Computed values

Task: estimate the r2SCAN result for monoclinic Na2ZnGeS4 (space group Pc).
Answer: average volume per atom 23.1 Å3/atom

Q: What does r2SCAN give for needle-like SrHfSe3 (space group Pnma)?
A: The average volume per atom is 26.4 Å3/atom.

Task: estimate the PBEsol result for tetragonal AcAl4 (space group I4/mmm).
Answer: average volume per atom 21.9 Å3/atom

Q: What does r2SCAN give for orthorhombic LaAg2AlS4 (space group I222)?
A: The average volume per atom is 21.6 Å3/atom.

Task: estimate the r2SCAN result for Lu16Zr15HO52(BO3) (space group Pm).
Answer: average volume per atom 15.5 Å3/atom

Task: estimate the r2SCAN result for LaPd3Si2 (space group Imma).
Answer: average volume per atom 17.4 Å3/atom

Q: What does r2SCAN give for rhombohedral La3AsS3 (space group R3c)?
A: The average volume per atom is 24.9 Å3/atom.

Task: estimate the HSE06+D3 result for monoclinic SbAsTe2S (space group P2_1/c).
Answer: average volume per atom 27.5 Å3/atom

Q: What does r2SCAN give for hexagonal Ti36Si17BiN18 (space group P-6m2)?
A: The average volume per atom is 12.4 Å3/atom.

Q: What does r2SCAN give for orthorhombic ThTeS (space group Pnma)?
A: The average volume per atom is 26.6 Å3/atom.

Measurements on RbAsSe2 (C2/c) find a volume of 32.94 Å³/atom (diffraction).
Q: What does r2SCAN give for RbAsSe2 (space group P21/c)?
A: The average volume per atom is 32.6 Å3/atom.

Experiment gives BiTe (P-3m1) a volume of 33.94 Å³/atom (diffraction).
Q: What does r²SCAN+D4 give for BiTe (space group P-3m1)?
A: The average volume per atom is 35.3 Å3/atom.

Task: estimate the r2SCAN result for hexagonal Sc3B5Bi (space group P-6m2).
Answer: average volume per atom 13.2 Å3/atom

Experiment gives SiO2 (P3221) a volume of 12.55 Å³/atom (diffraction).
Q: What does r2SCAN give for SiO2 (space group Pm-3m)?
A: The average volume per atom is 23.4 Å3/atom.

Q: What does HSE06 give for orthorhombic Tl3NbO4 (space group Pmn2_1)?
A: The average volume per atom is 22.9 Å3/atom.

Q: What does r2SCAN give for tetragonal Yb4SiTe2 (space group I-42d)?
A: The average volume per atom is 27.4 Å3/atom.

Measurements on GeTe (Fm-3m) find a volume of 27.16 Å³/atom (diffraction).
Task: estimate the rev-vdW-DF2 result for α-GeTe (space group R3m).
Answer: average volume per atom 27.6 Å3/atom

Q: What does r²SCAN+U+rVV10 give for tetragonal Cu2RuO5 (space group I4mm)?
A: The average volume per atom is 15.9 Å3/atom.

Task: estimate the r2SCAN result for Y23Ir20 (space group P-3m1).
Answer: average volume per atom 21.1 Å3/atom

Task: estimate the r²SCAN+rVV10 result for MgHg2ZnTe4 (space group I-42m).
Answer: average volume per atom 32.6 Å3/atom

Q: What does r²SCAN+rVV10 give for hexagonal ordered AcSb0.5As0.5 (space group P6_3/mmc)?
A: The average volume per atom is 36.3 Å3/atom.

Q: What does r2SCAN give for trigonal ordered Cs0.5Rb0.5SnP (space group P3m1)?
A: The average volume per atom is 32.7 Å3/atom.

Q: What does r2SCAN give for orthorhombic ordered In0.5Al0.5P (space group Pmc2_1)?
A: The average volume per atom is 22.9 Å3/atom.

Q: What does HSE06+D3 give for trigonal YSiTe3 (space group P-31m)?
A: The average volume per atom is 30.7 Å3/atom.